compound & space group & system & functional & volume per atom [A^3/atom] & measured \\
\hline
orthorhombic cobalt nickel germanide (CoNi₂Ge₂) & Pmma & - & r²SCAN & 12.3 & - \\
rhombohedral scandium zirconium nitride (ScZr₃N₅) & R3 & spin polarization neglected & r²SCAN & 11.5 & - \\
cubic mercury cobalt fluoride (HgCoF₆) & Fm-3m & - & r²SCAN & 17.4 & - \\
κ-Al₂O₃ & - & spin polarization neglected & r²SCAN & 9.0 & Al2O3 (Pna21): volume = 8.97 Å³/atom (diffraction) \\
Sr2RhSe3F & Pc & - & r²SCAN & 23.7 & - \\
SrCdAlF7 & P2/c & - & r²SCAN & 12.5 & - \\
monoclinic magnesium vanadium oxide (MgV₂O₃) & C2/m & - & HSE06 & 9.7 & - \\
hexagonal zinc indium hafnium nitride (ZnInHfN₃) & P6₃mc & - & r²SCAN & 13.2 & - \\
SbTe2 & P-3m1 & no spin & r2SCAN+rVV10 & 31.8 & - \\
Mg2IrO4 & C2/m & - & r²SCAN & 10.0 & - \\
tetragonal Y-Pt-Al compound YPt₇Al₄ & I4/mmm & - & r²SCAN & 15.3 & - \\
cubic scandium molybdenum oxide (ScMo₃O₆) & Ia-3 & - & r2SCAN+U & 12.3 & - \\
wurtz-stannite Ag₂CdGeS₄ & - & - & r²SCAN & 23.0 & - \\
double perovskite Ba₂CaIrO₆ & - & - & r2SCAN+rVV10 & 14.5 & volume = 14.63 Å³/atom (298 K, diffraction) \\
hexagonal tungsten copper arsenide (WCu₃As₄) & P-6m2 & - & r2SCAN+rVV10 & 16.2 & - \\
trigonal copper silicide (CuSi₃) & P-3m1 & - & r²SCAN & 17.8 & - \\
AuScTe3 & Pnma & - & r2SCAN+rVV10 & 29.8 & - \\
trigonal Al₃Ba₂La₄O₁₈Ti₂W & P-3 & - & HSE06 & 11.8 & - \\
triclinic silver iridium oxide (Ag₂Ir₂O₅) & P1 & - & r²SCAN & 12.2 & - \\
SmRu2Al10 & Cmcm & - & r²SCAN & 16.2 & - \\
RhGa3P2 & Cm & - & r2SCAN+rVV10 & 18.0 & - \\
rhombohedral yttrium aluminum selenide (YAl₃Se₆) & R-3m & - & r2SCAN+rVV10 & 23.7 & - \\
monoclinic gallium oxide (Ga₂O₃) & Cc & - & r²SCAN & 14.0 & Ga2O3 (C2/m): volume = 10.44 Å³/atom (273 K, diffraction) \\
monoclinic zinc zirconium telluride (ZnZrTe₃) & P2₁/m & - & r2SCAN+rVV10 & 30.2 & - \\